chalcopyrite AgGaS2 (space group I-42d), on the r2SCAN structure; r2SCAN with independent particles and HSE06's gap, at long wavelengths; index of refraction: 2.43; Δn: 0.0549; vs experiment: refractive index 2.32 (chalcopyrite), size of the birefringence 0.053 (single crystal, negative (ne < no))
CaTa2O6 (space group Pnma), on the r2SCAN structure; r2SCAN with independent particles and r2SCAN's gap, at long wavelengths; index of refraction: 2.17; Δn: 0.0970
monoclinic Na3AlF6; r2SCAN0 (remark: of the electrons alone, at long wavelengths); index of refraction: 1.33; Δn: 0.00152; vs experiment: refractive index 1.3389 (cryolite, monoclinic, at 589 nm), size of the birefringence 0.001 (cryolite, monoclinic, at 589 nm, maximum birefringence)
TmFeO3 (space group Pnma), geometry optimized at the r²SCAN+U level; DFT-HSE06 (remark: on the structure from r²SCAN+U, of the electrons alone, at long wavelengths); index of refraction: 2.22; Δn: 0.0598
rock-salt KCl (space group Fm-3m), geometry from r2SCAN plus rVV10 nonlocal correlation; DFT-HSE06 (remark: on the structure from r²SCAN+rVV10, of the electrons alone, at long wavelengths); index of refraction: 1.50; Δn: 0.000; vs experiment: refractive index 1.5 (rounded value)
zircon (ZrSiO4); HSEsol (remark: of the electrons alone, at long wavelengths); index of refraction: 1.92; Δn: 0.0530; vs experiment: refractive index 1.92 (zircon, visible light), size of the birefringence 0.053 (zircon, at 589 nm)
Ca2Ta2O7 (space group C2), on the r2SCAN+rVV10 structure; DFT-r2SCAN (remark: of the electrons alone, at long wavelengths); index of refraction: 2.08; Δn: 0.0115
barite-type PbSO4; DFT-HSE06 (remark: of the electrons alone, at long wavelengths); index of refraction: 1.81; Δn: 0.0223; vs experiment: refractive index 1.88 (anglesite, at 589 nm, birefringent), size of the birefringence 0.017 (anglesite, at 589 nm, gamma minus alpha)
ZnWO4 (space group P2/c); r2SCANh (remark: of the electrons alone, at long wavelengths); index of refraction: 2.15; Δn: 0.148; vs experiment: refractive index 2.19 (single crystal, at 633 nm)
calcite CaCO3 (space group R-3c); r2SCAN+D3 (remark: of the electrons alone, at long wavelengths); index of refraction: 1.62; Δn: 0.172; vs experiment: refractive index 1.63 (powder, filler pigment), size of the birefringence 0.172 (chalk pigment)
2H-MoSe2, geometry from r2SCAN plus rVV10 nonlocal correlation; r2SCAN+rVV10 with independent particles and HSE06's gap (remark: at long wavelengths); index of refraction: 3.60; Δn: 0.749; vs experiment: refractive index 4.22, size of the birefringence 1.44 (layered, uniaxial, at 1550 nm, optically negative, spectroscopic ellipsometry)
cristobalite-type BPO4, based on the r2SCAN crystal structure; r2SCAN with independent particles and HSE06's gap, at 589 nm; index of refraction: 1.58; Δn: 0.0127; vs experiment: refractive index 1.597 (high-cristobalite type, at 589 nm, mean index), size of the birefringence 0.0056 (at 589 nm)
rhombohedral PrAlO3; DFT-HSE06 (remark: of the electrons alone, at long wavelengths); index of refraction: 2.03; Δn: 0.0214
Ca3Ga3TaSi2O14 (space group P321); HSEsol (remark: of the electrons alone, at long wavelengths); index of refraction: 1.78; Δn: 0.0603
chalcopyrite CdGeP2 (space group I-42d); DFT (LDA) (remark: of the electrons alone, at long wavelengths); index of refraction: 3.60; Δn: 0.0474; vs experiment: refractive index 3.15 (chalcopyrite, at 10600 nm), size of the birefringence 0.0551 (at 850 nm, optically positive, prism)
tetragonal KN3 (space group I4/mcm); DFT-HSE06 (remark: of the electrons alone, at long wavelengths); index of refraction: 1.55; Δn: 0.217; vs experiment: size of the birefringence 0.14 (at 589 nm, approximate value)
Cu3CdTi4O12 (space group Im-3); BLYP (remark: of the electrons alone, at long wavelengths); index of refraction: 3.28; Δn: 0.000
α-Li3BO3; DFT (LDA) (remark: of the electrons alone, at long wavelengths); index of refraction: 1.65; Δn: 0.0754
chalcopyrite CdGeAs2, geometry from r2SCAN plus rVV10 nonlocal correlation; r2SCAN+rVV10 with independent particles and r2SCAN+rVV10's gap (remark: at long wavelengths); index of refraction: 3.90; Δn: 0.217; vs experiment: refractive index 3.55 (chalcopyrite, at 10600 nm), size of the birefringence 0.096 (single crystal, positive (ne > no))
barite (BaSO4); DFT (LDA) (remark: of the electrons alone, at long wavelengths); index of refraction: 1.73; Δn: 0.0188; vs experiment: refractive index 1.648 (baryte, at 589.3 nm), size of the birefringence 0.012 (barite, at 589 nm, approximate value)
BaCuB2O5 (space group C2), on the r2SCAN+U structure; DFT-HSE06 (remark: on the structure from r²SCAN+U, of the electrons alone, at long wavelengths); index of refraction: 1.71; Δn: 0.181
BaSm2Ti4O12 (space group Pm); BLYP (remark: of the electrons alone, at long wavelengths); index of refraction: 2.36; Δn: 0.111
wurtzite CdS, geometry from r2SCAN plus rVV10 nonlocal correlation; DFT-PBEsol (remark: on the structure from r²SCAN+rVV10, of the electrons alone, at long wavelengths); index of refraction: 2.51; Δn: 0.0173; vs experiment: refractive index 2.506 (greenockite, at 589 nm), size of the birefringence 0.03 (single crystal)
beta-Bi2Mo2O9; PBE0 (remark: of the electrons alone, at long wavelengths); index of refraction: 2.11; Δn: 0.0319